Calculated properties

With GGA-PBEsol, we obtain for Ca2CdAsSb in No. 36 a volume of 27 Å³ per atom.
With GGA-PBEsol, we obtain for ordered NiSi0.875Ge0.125 in No. 146 a volume of 11 Å³ per atom.
Calculations on ordered IrAsTe0.75Se0.25 in No. 146 with GGA-PBEsol yield a volume of 19 Å³ per atom.
With r2SCAN meta-GGA, we obtain for Au3In in No. 69 a volume of 18 Å³ per atom. Experiment gives Au3In (Pmmn) a volume of 17.98 Å³/atom (diffraction).
Calculations on Sr3Lu2O5Te in No. 123 with MACE-MPA-0 (machine-learned potential) yield a volume of 19 Å³ per atom.
Calculations on TiIrO4 in No. 109 with BLYP yield a volume of 11 Å³ per atom.
With mBEEF, we obtain for Pd12AlCd3 in Im-3m a volume of 15 Å³ per atom.
Calculations on Ni2PtAuBi6 in No. 6 with SG4 yield a volume of 23 Å³ per atom.
Calculations on barium titanium oxide in No. 11 with HSE06 hybrid DFT yield a volume of 19 Å³ per atom. As measured, BaTiO3 (R3m) has a volume of 12.84 Å³/atom (diffraction).
Calculations on cubic perovskite caesium calcium hydride with r²SCAN-L yield a volume of 19 Å³ per atom.
Calculations on Tl2LaInO4 in No. 10 with GGA-PBEsol yield a volume of 17 Å³ per atom.
With GGA-PBEsol, we obtain for ZrTiGe in No. 139 a volume of 18 Å³ per atom.
With PET-MAD-S 1.6 (machine-learned potential), we obtain for Ta4OsRu3 in No. 5 a volume of 16 Å³ per atom.
With GGA-PBEsol, we obtain for Mo3Co in No. 223 a volume of 14 Å³ per atom.
Calculations on Ti5In6 in No. 71 with GGA-PBEsol yield a volume of 19 Å³ per atom.
With rigid-ion Morse (force field), we obtain for MgZn5Ge3O12 in No. 1 a volume of 13 Å³ per atom.
Calculations on Mg2Pd3Sn3 in No. 193 with r2SCAN meta-GGA yield a volume of 20 Å³ per atom.
With PET-MAD-S 1.6 (machine-learned potential), we obtain for IrRhAl6 in No. 12 a volume of 15 Å³ per atom.
With r2SCAN meta-GGA, we obtain for PbCd2SeTe2 in No. 8 a volume of 36 Å³ per atom.
With GGA-PBEsol, we obtain for Nb8Co in No. 139 a volume of 17 Å³ per atom.
Calculations on BaPd2Zn2 in Fmmm with SevenNet-0 (machine-learned potential) (remark: doubtful: it relaxed to a cell whose proportions differ from the given one's by over 8%) yield a volume of 22 Å³ per atom.
Calculations on La2Pd4Pt2Ga in No. 12 with MACE-MPA-0 (machine-learned potential) yield a volume of 20 Å³ per atom.
With GGA-PBEsol, we obtain for PbGe3STe3 in No. 8 a volume of 26 Å³ per atom.
With r2SCAN meta-GGA, we obtain for Cu2PbS2Se in No. 8 a volume of 22 Å³ per atom.